Simulation summary

r²SCAN+SOC run on AgAu2InSb2 (silver gold indium antimonide) (P-4m2), Li_Ag defect, substitution level 1/4 (remark: doubtful: it includes the strain energy of another functional's geometry) finished: substitutional energy = -1.58 eV
OFR2 run on Zr3InB (zirconium indium boride) (Pm-3m) (remark: doubtful: it includes the strain energy of another functional's geometry) finished: E_f = -0.47 eV atom⁻¹
DFT-HSE06 run on FeF2 (C2/m), (100) surface, 7.7 Å film (remark: not the ground state) finished: max. atomic spin moment m_s = 3.628 μ_B
DFT-PBEsol run on tetragonal TlS (I4/mcm), (100) slab, film thickness 11.5 Å finished: ionization potential = 5.53 eV
WC run on Mg-La-Zn-In compound MgLa2Zn3In4 (P-4m2), neutral Zn_In defect (site 1 of 3), 30-atom cell, chemical potentials of the pure elements (remark: doubtful: it includes the strain energy of another functional's geometry) finished: formation energy = 0.26 eV
MS-PBEl run on 3R-GaSe finished: theoretical largest spacing between adjacent energy levels near the Fermi level = 1.321 eV, theoretical highest occupied to lowest unoccupied eigenvalue gap = 1.321 eV [expt.: band gap = 2.1 eV (Photoluminescence)]
DFT-PBEsol run on Ni-Sn compound NiSn3 (P63/m) finished: volume per atom = 21.3 Å³/atom
SevenNet-0 (machine-learned potential) run on Cr-Co-Ru compound Cr12CoRu3 (Fm-3) finished: B_0 = 264 GPa
DFT-r2SCAN run on InGa6N7 (R3), C substituting for N (site 1 of 3), 1 in 14 finished: net magnetic moment of the simulation cell (spin only) = 0.996 μ_B, max. atomic spin moment m_s = 0.272 μ_B
DFT-PBEsol run on Ag2SnBiTe4 (silver tin bismuth telluride) (P2/m), W_Bi defect, substitution level 1/4 (remark: doubtful: a missing or small moment may come from starting with too little spin, or none) finished: substitutional energy = 2.25 eV
MS0 run on La-Hf-Sc compound La6HfSc2 (Immm) finished: volume per atom = 31.1 Å³/atom
DFT-HSE06 run on Co-Pt-Ni compound Co4Pt3Ni (Immm), (010) slab, film thickness 3.7 Å finished: net magnetic moment μ = 1.37 μB per atom
DFT-r2SCAN run on V-Al compound V5Al (C2/m), Mo_V defect (site 1 of 3), substitution level 1/20 finished: unit-cell edge length a = 4.308 Å, b-axis length = 12.41 Å, unit cell dimension c = 3.069 Å, average of the 8 shortest interatomic distances from the doping site = 2.605 Å, lattice volume change on a per-atom basis = 0.731 %
SevenNet-l3i5 (machine-learned potential) run on LiCu2AgO4 (lithium copper silver oxide) (Pmm2) finished: highest Gamma-point phonon wavenumber of the calculated cell = 547.8 cm-1
DFT-HSE06 run on La6NO5 (C2/m), (010) slab, film thickness 16.3 Å (remark: doubtful: it includes the strain energy of another functional's geometry) finished: surface energy γ = 1.20 J m-2
optB88-vdW run on InAlTe3 (indium aluminum telluride) (R3m), isolated sheet, thickness of 2 layers (remark: doubtful) finished: vacuum work function = 5.37 eV
r²SCAN+D3(BJ)-ATM run on InSb2S4F, As_Sb defect (5-fold site) in a sheet, substitution level 1/8 (remark: doubtful) finished: electron affinity = 4.00 eV
TM run on Zr4AsSeS4 (Cm) finished: DOS near E_F (about ±0.4 eV) = 0.424 states/eV per atom
DFT-r2SCAN run on SnLaSbO6 (P312) finished: unit-cell edge length a = 5.347 Å, unit cell dimension c = 5.199 Å, ρ = 6.132 g/cm3, ⟨d_NN⟩ = 2.055 Å, shortest nearest-neighbor distance = 1.995 Å
r²SCAN+rVV10 run on Mo-Ru-Ni compound Mo3Ru2Ni (P-6m2), (11-20) slab, film thickness 5.4 Å finished: surface energy γ = 3.03 J m-2
DFT-PBEsol run on FeCo4Si3 (iron cobalt silicide) (Cmmm) finished: highest Gamma-point phonon wavenumber of the calculated cell = 465.5 cm-1, Voigt-Reuss-Hill Poisson ratio ν_VRH = 0.279, longitudinal acoustic velocity (polycrystalline average) = 7.365 km/s, S-wave velocity of the polycrystalline material = 4.075 km/s, Debye temperature (elastic) = 620.9 K
DFT-PBEsol run on Ti3Rh4Au (R-3m) finished: E_f = -0.70 eV atom⁻¹
DFT-PBEsol run on Ba4SrTa4O15 (barium strontium tantalum oxide) (P-3m1) finished: volume per atom = 14.0 Å³/atom
DFT-PBEsol run on Ba4SiGe3N8 (P-4) finished: electron effective mass m* = 0.92 m0